Calculations on ordered Ta₀.₂₅Nb₀.₇₅Mo (Pmmm, orthorhombic) with r2SCAN yield a DOS at EF of 0.57 per eV per atom. Calculations on the 119Sn Mössbauer spectrum of CdSnSbAs (I2₁2₁2₁, orthorhombic) with r²SCAN+rVV10 yield a Sn isomer shift δ (vs. CaSnO₃ or SnO₂) of 1.90 mm/s, a quadrupole splitting ΔEQ of Sn of 0.27 mm/s, an EFG tensor eigenvalue Vzz for Sn of -3.11 ×10²¹ V/m² and an EFG asymmetry parameter η at the Sn site of 0.63. With r2SCAN, we obtain for Sm₃Si₂O₈Cl (Pnma, orthorhombic) a conduction-band effective mass along a of 0.73 mₑ, an electron effective mass along c of 0.84 mₑ and a me*[010] of 6.0 mₑ. Calculations on intermetallic Mg₂Co₂Al (Immm, orthorhombic) with r2SCAN yield a DOS at EF of 0.41 per eV per atom. With r2SCAN, we obtain for Zr5Sn3C (P63/mcm) a volume per atom of 20.2 Å³ per atom. In the lab, it shows a volume of 19.82 Å³/atom (diffraction). With r²SCAN+rVV10, we obtain for Ag2SiTe4 (I-42m) a volume per atom of 30.0 Å³ per atom. Calculations on Hf2ZnGe (P21/m) with r2SCAN yield a DOS at EF of 0.48 per eV per atom. Calculations on C₁₁H₆ClO₃P (P1̄, triclinic) with r²SCAN+rVV10 yield a number of electrons in occupied 2p states per C atom of 2.7, a normalized first moment of the occupied C 2p projected density of states about the VBM of -4.78 eV, a number of electrons in occupied 1s states per H atom of 0.7, a normalized first moment of the occupied H 1s projected density of states about the VBM of -5.57 eV, a number of electrons in occupied 3p states per P atom of 1.9 and a normalized first moment of the occupied P 3p projected density of states about the VBM of -4.44 eV. Calculations on Zr2RuPt5 (Pbam) with r2SCAN yield a reflectivity (450 nm) of 58 %, a reflectivity (550 nm) of 55 %, a reflectivity (633 nm) of 53 % and a reflectivity (650 nm) of 53 %. With r2SCAN, we obtain for YPdGa (Pnma) an Y 4d projected DOS at the Fermi level (states/eV per Y atom) of 0.64, a Pd 4d projected DOS at the Fermi level (states/eV per Pd atom) of 0.19, a Ga 4s projected DOS at the Fermi level (states/eV per Ga atom) of 0.041 and a Ga 4p projected DOS at the Fermi level (states/eV per Ga atom) of 0.66. With r2SCAN, we obtain for intermetallic Sr₂Rh₂Sn (C2/c, monoclinic) a total DOS at the Fermi energy calculated with SOC of 0.45 per eV per atom. With r²SCAN+rVV10, we obtain for C19H11Cl2N3O2S (P-1) a nearest-neighbour H–N distance of 1.04 Å, a nearest-neighbour C–H distance of 1.08 Å, a nearest-neighbour C–O distance of 1.21 Å, a nearest-neighbour C–N distance of 1.32 Å, a smallest carbon–carbon separation d_min of 1.36 Å and a nearest-neighbour C–Cl distance of 1.72 Å.